## tetragonal NbPdGe (niobium palladium germanide) (P4/nmm, No. 129)
AM05 results
atomic volume: 16 Å³/atom

## γ-CuTi-type AgTi, uniaxial strain ∥ [001]: +0.75%
DFT (PBEsol) results
atomic volume: 17 Å³/atom
observed: unstrained AgTi (P4/mmm): volume = 17.17 Å³/atom (diffraction)